Relaxed structures from a DFT study of InSb (F-43m) with Ge on 3.12% of the In sites (4.5×10²⁰ cm⁻³); periodic array of neutral dopants, at the undoped r2SCAN+rVV10 lattice

They can include metastable forms, forms that only their symmetry keeps from distorting, and reference structures, such as a clean host or a free molecule. Many lattices were held, and may come from another functional.

A doped cell (1 Ge, 31 In and 32 Sb atoms), relaxed in r2SCAN on the undoped crystal's lattice:
64
Lattice="13.0415 0 0 0 13.0415 0 0 0 13.0415" pbc="T T T"
Ge 0 0 0
In 6.521 0 0
In 9.796 3.246 0.011
In 0 6.521 0
In 6.521 6.521 0
In 3.246 9.796 0.011
Sb 1.576 1.576 1.576
Sb 8.147 1.631 1.631
Sb 4.88 4.88 1.628
Sb 11.41 4.895 1.631
Sb 1.631 8.147 1.631
Sb 8.161 8.161 1.628
Sb 4.895 11.41 1.631
Sb 11.465 11.465 1.576
In 9.796 0.011 3.246
In 13.03 3.246 3.246
In 0.011 9.796 3.246
In 3.246 13.03 3.246
In 6.516 3.263 3.263
In 3.263 6.516 3.263
In 9.779 6.526 3.263
In 6.526 9.779 3.263
Sb 4.88 1.628 4.88
Sb 11.41 1.631 4.895
Sb 1.628 4.88 4.88
Sb 8.151 4.89 4.89
Sb 4.89 8.151 4.89
Sb 11.414 8.161 4.88
Sb 1.631 11.41 4.895
Sb 8.161 11.414 4.88
In 0 0 6.521
In 6.521 0 6.521
In 3.263 3.263 6.516
In 9.779 3.263 6.526
In 0 6.521 6.521
In 6.521 6.521 6.521
In 3.263 9.779 6.526
In 9.779 9.779 6.516
Sb 1.631 1.631 8.147
Sb 11.41 11.41 8.147
Sb 8.161 1.628 8.161
Sb 4.89 4.89 8.151
Sb 11.414 4.88 8.161
Sb 1.628 8.161 8.161
Sb 8.151 8.151 8.151
Sb 4.88 11.414 8.161
In 3.246 0.011 9.796
In 0.011 3.246 9.796
In 6.526 3.263 9.779
In 3.263 6.526 9.779
In 9.779 6.516 9.779
In 6.516 9.779 9.779
In 13.03 9.796 9.796
In 9.796 13.03 9.796
Sb 4.895 1.631 11.41
Sb 1.631 4.895 11.41
Sb 8.161 4.88 11.414
Sb 11.41 8.147 11.41
Sb 4.88 8.161 11.414
Sb 8.147 11.41 11.41
Sb 11.465 1.576 11.465
Sb 1.576 11.465 11.465
In 3.246 3.246 13.03
In 9.796 9.796 13.03
